| Compound | Symmetry | Case | Functional | Remark | Result | measured |
|---|---|---|---|---|---|---|
| orthorhombic MgZrCo | Cmcm | at 9 GPa | DFT-HSE06 | - | density of states within about 0.2 eV of the Fermi energy 0.483 states/eV per atom | - |
| Ti2Mo | I4/mmm | - | OFR2 | - | density of states within about 0.2 eV of the Fermi energy 1.614 states/eV per atom; ⟨vF⟩ 2.642 10⁵ m/s | - |
| trigonal Hf2TaSe2Te4 | P3m1 | - | r2SCAN+rVV10 | - | density of states within about 0.2 eV of the Fermi energy 0.372 states/eV per atom | - |
| Nb3Ni | Pm-3n | - | DFT-r2SCAN | - | density of states within about 0.2 eV of the Fermi energy 1.067 states/eV per atom | - |
| cubic RuAl (ruthenium aluminide) | P213 | on the lattice of PtAl | DFT-HSE06 | - | density of states within about 0.2 eV of the Fermi energy 0.544 states/eV per atom | - |
| Fe7Co | R-3m | - | DFT-HSE06 | - | density of states within about 0.2 eV of the Fermi energy 0.404 states/eV per atom; near-EF spin polarization -46.24 %; largest atomic spin magnetic moment 3.210 μ_B | - |
| orthorhombic Pd2Si (palladium silicide) | Immm | on the lattice of Cu2Si | DFT-HSE06 | - | density of states within about 0.2 eV of the Fermi energy 0.324 states/eV per atom; ⟨vF⟩ 9.796 10⁵ m/s | - |
| cubic SrErIr4 | F-43m | - | DFT-HSE06 | doubtful: the cells may be in different spin or electronic states, so their differences needn't come from the stated change | density of states within about 0.2 eV of the Fermi energy 0.596 states/eV per atom | - |
| hexagonal TiAg3 | P63/mmc | +2% biaxial strain in the (0001) plane | optB88-vdW | - | density of states within about 0.2 eV of the Fermi energy 1.025 states/eV per atom; near-EF spin polarization 25.49 %; largest atomic spin magnetic moment 0.776 μ_B | - |
| HfMoS2Te2 | P3m1 | - | HISS+SOC | - | density of states within about 0.2 eV of the Fermi energy 0.169 states/eV per atom | - |
| Ca2ZnY | P4mm | - | DFT-HSE06 | - | density of states within about 0.2 eV of the Fermi energy 0.889 states/eV per atom; ⟨vF⟩ 2.680 10⁵ m/s | - |
| MgSi | Cmcm | - | DFT-r2SCAN | - | density of states within about 0.2 eV of the Fermi energy 0.312 states/eV per atom; ⟨vF⟩ 7.804 10⁵ m/s; Drude ħω_p (rms average over x, y and z) 5.813 eV; mean ρ0 × λ over crystal directions 13.14 10⁻¹⁶ Ω m² | - |
| rhombohedral Sn4GeSi3 | R3m | - | optB88-vdW | doubtful | density of states within about 0.2 eV of the Fermi energy 0.191 states/eV per atom | - |
| CaAg4P2 | Cmmm | +1.6% biaxial strain in the (001) plane | r2SCAN+D3(BJ)-ATM | - | density of states within about 0.2 eV of the Fermi energy 0.246 states/eV per atom; E_strain 3.660 meV per atom; mean in-plane normal stress in the tension-positive convention 1.976 GPa | - |
| tetragonal La2PdZnAs2O2 | P-4m2 | +1.6% uniaxial strain along [100] | MS-B86bl | - | density of states within about 0.2 eV of the Fermi energy 0.442 states/eV per atom | - |
| stannite copper manganese tin sulfide | - | - | BEEF-vdW | - | density of states within about 0.2 eV of the Fermi energy 0.081 states/eV per atom; near-EF spin polarization 45.10 %; largest atomic spin magnetic moment 4.209 μ_B | ordered moment = 4.28 μB (single crystal, for Mn, 2 K, single-crystal neutron diffraction) |